Computed values

Calculations on In3PAs2 (Pmm2) (-1% biaxial strain in the (001) plane) with HSE06 hybrid DFT yield a theoretical minimum direct band gap of 0.678 eV. As measured, unstrained In3PAs2 (alloy, F-43m) has a band gap of 0.7 eV (0 K, transmission edge and photoluminescence).
With HSE03, we obtain for rutile TiO2 (P42/mnm) (+3.6% biaxial strain in the (001) plane, other dimensions held) a theoretical electronic band gap of 3.05 eV. Experiment gives unstrained TiO2 (rutile, P42/mnm) a band gap of 3.0 eV (direct).
Calculations on Li3Ag3Sn2 (R3m) (uniaxial [1-100] strain of -1%) with CHGNet 0.3.0 (machine-learned potential) yield a ΔE vs. the undeformed cell of -1.520 meV/atom and a stress along the uniaxial loading direction (positive for tension) of 1.207 GPa.
With rev-vdW-DF2, we obtain for NiCl2 (R-3m) (with the lattice vectors of NiBr2) (remark: doubtful) a hole effective mass m_h* harmonically averaged over directions of 1.514 m_e.
Calculations on Zr2GeSiS2 (P-4m2) (+0.8% equibiaxial strain in (001)) with PET-OMat-S (machine-learned potential) yield a lowest Γ-point phonon frequency excluding acoustic modes (imaginary reported as negative) of 123.8 1/cm.
With DFT (PBEsol), we obtain for Ru3Co (P-6m2) (-2% equibiaxial strain in (0001)) a lattice parameter a of 2.606 Å, a c of 8.331 Å, a D_calc of 12.27 g/cc, an average nearest-neighbor distance of 2.543 Å and a first-shell Co bond distance (max.) of 2.606 Å.
Calculations on Ti2CrN3 (Immm) (+0.8% biaxial strain in the (001) plane) with DFT (PBEsol) yield a lattice parameter a of 2.981 Å, a lattice parameter b of 4.210 Å, a c of 8.730 Å, a D_calc of 5.751 g/cc, an average nearest-neighbor distance of 2.062 Å and a minimum first-shell coordination distance d_min of Cr of 2.065 Å.
With DFT (PBEsol), we obtain for WSi3O8 (C2) (+2% uniaxial strain along [001]) a theoretical electronic band gap of 1.20 eV.
Calculations on HfTi3O8 (Cm) with DFT (PBEsol) yield an E_form of -3.25 eV/atom.
With HSE06 hybrid DFT, we obtain for an atomically thin sheet of PtTe2 a VBM depth below vacuum of 5.08 eV.
Calculations on β-NaFeO2-type MgSiN2 with PET-OMat-S (machine-learned potential) yield a V/N of 10.9 Å³ per atom.
Calculations on Ti8CN7 (Cmmm) (+3% biaxial strain parallel to (001), zero out-of-plane strain) with PET-OMat-S (machine-learned potential) yield a ΔE vs. the undeformed cell of 32.29 meV/atom and an average of the two in-plane principal stresses (tension taken as positive) of 16.30 GPa.
Calculations on MnCoPd2 (Pmmm) (uniaxial [001] strain of +0.5%) with WC yield a net magnetization of 1.59 Bohr magnetons per atom.
With r2SCAN meta-GGA, we obtain for Al2AsPO8 (I-4) a theoretical electronic band gap of 5.38 eV.
With mBJ, we obtain for KScHf2O6 (Amm2) (remark: doubtful) an effective mass of electrons of 3.06 m_e.
With PET-OMAD-S+D3(BJ) (machine-learned potential), we obtain for HgIn2S4 (P-42m) (remark: without LO-TO splitting) a maximum zone-center phonon frequency (no LO-TO splitting) of 322 1/cm.
With MACE-MPA-0 (machine-learned potential), we obtain for Ti2Co2NiSi4 (P3m1) (+0.75% biaxial strain in the (11-20) plane) a V/N of 14.0 Å³ per atom.
Calculations on FeNi2Pt (Pmmm) with r2SCAN meta-GGA yield a density of states within about 0.2 eV of the Fermi energy of 0.775 states/eV per atom, a ⟨v_F⟩ of 3.418 10⁵ m/s, a spin polarization near the Fermi level of -58.13 % and a maximum atom-resolved spin moment of 3.136 μB.
Calculations on O3-type NaVS2 with MACE-MPA-0 (machine-learned potential) (remark: not the ground state) yield a V/N of 18.0 Å³ per atom. In experiments on NaVS2 (R3m), the volume is 16.98 Å³/atom (diffraction).
With PET-OMat-S (machine-learned potential), we obtain for an atomically thin sheet of InCl an in-plane ⟨Y_2D⟩ of 10.83 N/m.
Calculations on FePt4Co3 (P-4m2) (+0.75% equibiaxial strain in (001)) with DFT (PBEsol) yield a relative change in the (001) interplanar spacing of -0.869 %.
With DFT (PBEsol), we obtain for PdCo2Si6 (P-3m1) a V/N of 13.5 Å³ per atom.
Calculations on NiCu2Hg (P4/mmm) with r2SCAN meta-GGA yield a density of states within about 0.2 eV of the Fermi energy of 0.296 states/eV per atom and a ⟨v_F⟩ of 5.810 10⁵ m/s.
Calculations on Fe2CoPd (Pmmm) with SevenNet-0 (machine-learned potential) (remark: doubtful: it relaxed to a cell whose proportions differ from the given one's by over 8%; without LO-TO splitting) yield a maximum zone-center phonon frequency (no LO-TO splitting) of 283 1/cm.
Calculations on Cs4HgP2 (R-3m) with DFT-LDA yield an effective mass of electrons of 0.29 m_e.
Calculations on NaLiVNbS6 (R3) with DFT (PBE) yield a theoretical electronic band gap of 0.71 eV.
Calculations on diopside (CaMgSi2O6) (C2/c) (-1% biaxial strain in the (001) plane) with DFT-LDA yield a ΔE vs. the undeformed cell of 1.997 meV/atom and an average of the two in-plane principal stresses (tension taken as positive) of -2.675 GPa.
Calculations on PtNi2TeO6 (R3) with MACE-MPA-0 (machine-learned potential) yield a polycrystalline shear modulus in the Voigt-Reuss-Hill approximation of 50.31 GPa, a VRH Young's modulus of 136.0 GPa, a C11 of 230.7 GPa, a C12 of 140.8 GPa, a C13 of 114.3 GPa and a C33 of 193.1 GPa.
With DFT (PBE), we obtain for In2GaN3 (P3m1) a V/N of 14.7 Å³ per atom.
Calculations on InAlN2 (P3m1) (external pressure of 3 GPa) with GW (G₀W₀@PBE) yield a theoretical electronic band gap of 1.80 eV. In experiments on Al0.5In0.5N (alloy, wurtzite, P63mc), the optical gap is 2.56 eV (film, sputtered on sapphire, degenerate n-type 10^20-10^21 cm-3, Burstein-Moss shifted).
Calculations on PtPdAu2 (P2/m) (-0.75% uniaxial strain along [100]) with PET-MAD-S 1.6 (machine-learned potential) yield a ΔE vs. the undeformed cell of 0.253 meV/atom and a stress along the uniaxial loading direction (positive for tension) of -0.697 GPa.
With DFT (PBE), we obtain for Pt6InBi (P4/mmm) (uniaxial [001] strain of +0.75%) a theoretical electronic band gap of 0.00 eV.